| crystal | symmetry | system | theory | remark | result | measured |
|---|---|---|---|---|---|---|
| Ni4SnSiO8 | F-43m | - | MACE-MPA-0 (machine-learned potential) | - | VRH shear modulus G 71.29 GPa; VRH-averaged elastic modulus E 189.1 GPa; largest normal-mode wavenumber at the simulation cell's Brillouin-zone center 734.6 1/cm; excess enthalpy over a mechanical mixture of Fd-3m Ni2SiO4 and Fd-3m Ni2SnO4 25.32 meV atom⁻¹; Poisson's ratio (Hill) 0.326; polycrystalline longitudinal sound velocity 6.971 km s⁻¹ | - |
| CaAs2 | P21/m, #11 | - | LDA | - | VRH shear modulus G 27.78 GPa; VRH-averaged elastic modulus E 71.10 GPa; Poisson's ratio (Hill) 0.280; polycrystalline longitudinal sound velocity 4.281 km s⁻¹; transverse sound velocity vt of the polycrystalline aggregate 2.367 km s⁻¹; Debye characteristic temperature from elastic data 283.7 K | - |
| In5GaP5As | P3m1, #156 | - | AM05 | - | calculated min. direct gap 0.159 eV | - |
| W4V2CN | P-3m1, #164 | - | r²SCAN | - | electronic DOS in a window of about ±0.2 eV centered on the Fermi energy 0.760 states/eV per atom | - |
| Rb2NaLiZn2O4 | Cm | - | MACE-MPA-0 (machine-learned potential) | - | VRH shear modulus G 21.44 GPa; VRH-averaged elastic modulus E 54.39 GPa; largest normal-mode wavenumber at the simulation cell's Brillouin-zone center 579.9 1/cm; Poisson's ratio (Hill) 0.269; polycrystalline longitudinal sound velocity 4.071 km s⁻¹; transverse sound velocity vt of the polycrystalline aggregate 2.290 km s⁻¹ | - |
| SiGe4C | P3m1, #156 | [1-100] axis strained by +2.25%, remaining dimensions unchanged | GFN1-xTB (tight binding) | - | calculated band-gap energy 0.00 eV | - |
| Mo5PtAl2 | P-4m2, #115 | - | r²SCAN-L | - | electronic DOS in a window of about ±0.2 eV centered on the Fermi energy 0.740 states/eV per atom | - |
| CaZn2P2 | P-3m1 | +3% uniaxial strain along [11-20] | PBEsol | without LO-TO splitting | highest Γ-point phonon frequency 297 1/cm | - |
| Y2S3 | C2/m, #12 | - | PBEsol | - | calculated band-gap energy 1.48 eV | Y2S3 (monoclinic, P21/m): band gap 2.58 eV |
| zinc blende BeSe | - | +1.2% isotropic strain within the (111) plane | PBEsol | - | lowest Γ-point phonon frequency excluding acoustic modes (imaginary reported as negative) 495.5 1/cm | - |
| TiSiO4 | I-4 | - | MS-B86bl | - | formation energy per atom -2.84 eV per atom | - |
| Rh3NiGa2 | P-3m1, #164 | under +1.5% shear between [0001] and [11-20] | PET-OMat-S (machine-learned potential) | without LO-TO splitting | highest Γ-point phonon frequency 233 1/cm | - |
| open-framework Si (Si24) | - | -0.5% isotropic strain within the (010) plane | HSE06 | without LO-TO splitting | highest Γ-point phonon frequency 550 1/cm | unstrained Si (diamond, Fd-3m): highest zone-centre phonon 521 cm⁻¹ (Raman scattering) |
| In3GaP2Sb2 | Cm | at 2 GPa | PBEsol | - | lowest Γ-point phonon frequency excluding acoustic modes (imaginary reported as negative) 27.53 1/cm | - |
| BaAlP2O8 | P-3m1, #164 | - | MACE-MPA-0 (machine-learned potential) | - | formation energy per atom -2.72 eV per atom | - |
| CaAg2Te2 | P-3m1, #164 | - | r²SCAN | - | volume 27.6 Å3/atom | - |
| SrCdH2O2F2 | Pm, #6 | - | r²SCAN | - | average nearest-neighbor distance at the 6-coordinate Sr site 2.461 Å | - |
| TiPtTe4 | P-3m1, #164 | - | LDA | - | electronic DOS in a window of about ±0.2 eV centered on the Fermi energy 0.440 states/eV per atom | - |
| Hg2Zn2STe3 | Pm | at 2 GPa | Stillinger-Weber (force field) | without LO-TO splitting | highest Γ-point phonon frequency 406 1/cm | - |
| GaAl2PSb2 | P3m1, #156 | +2.4% isotropic strain within the (0001) plane | r²SCAN | without LO-TO splitting | highest Γ-point phonon frequency 420 1/cm | - |
| Zr2Ta5NbO12 | P1, #1 | - | r²SCAN | - | formation energy per atom -2.87 eV per atom | - |
| CoCr2SnO6 | R3 | - | r²SCAN+rVV10 | - | formation energy per atom -2.01 eV per atom | - |
| AgInSe2 | R-3m | -0.75% biaxial strain in the (11-20) plane | HSE06 | - | volume 22.5 Å3/atom | unstrained AgInSe2 (I-42d): volume 27.00 Å³/atom (diffraction) |
| RbCdP | P4/nmm, #129 | - | optPBE-vdW | - | elastic constant C13 16.23 GPa; elastic constant C33 40.94 GPa; elastic constant C44 11.34 GPa; Poisson's ratio (Hill) 0.267; polycrystalline longitudinal sound velocity 3.306 km s⁻¹; transverse sound velocity vt of the polycrystalline aggregate 1.864 km s⁻¹ | - |
| pirquitasite (Ag2ZnSnS4) | I-4, #82 | - | SevenNet-0 (machine-learned potential) | - | lowest Γ-point phonon frequency excluding acoustic modes (imaginary reported as negative) 41.28 1/cm | - |
| CoGe | Pnma, #62 | -1% isotropic strain within the (010) plane | PBEsol | - | volume 12.6 Å3/atom | - |
| Cd4SSe2Te | R3m, #160 | +1% isotropic strain within the (10-10) plane | HSE06 | - | calculated min. direct gap 0.716 eV; E_strain 1.341 meV atom⁻¹; direction-averaged in-plane stress σip (positive for tension) 0.726 GPa | - |
| La3P2S | Immm | - | PBEsol | - | calculated band-gap energy 0.00 eV | - |
| NaRb2TlF6 | R-3 | -2.25% biaxial strain in the (0001) plane | PBEsol | - | lowest Γ-point phonon frequency excluding acoustic modes (imaginary reported as negative) -44.65 1/cm; ⟨ε∞⟩ 2.325; long-wavelength index of refraction (isotropic average) 1.525; extraordinary minus ordinary refractive index 0.000 | - |
| WNbCSi | Pmm2, #25 | same cell size and shape as WMoCSi | HSE06 | - | calculated band-gap energy 0.00 eV | - |
| NbPtAl2 | P4/mmm, #123 | - | HISS | - | calculated band-gap energy 0.00 eV | - |
| InAl3As3P | P3m1, #156 | - | PET-OMat-S (machine-learned potential) | - | formation energy per atom -0.42 eV per atom | - |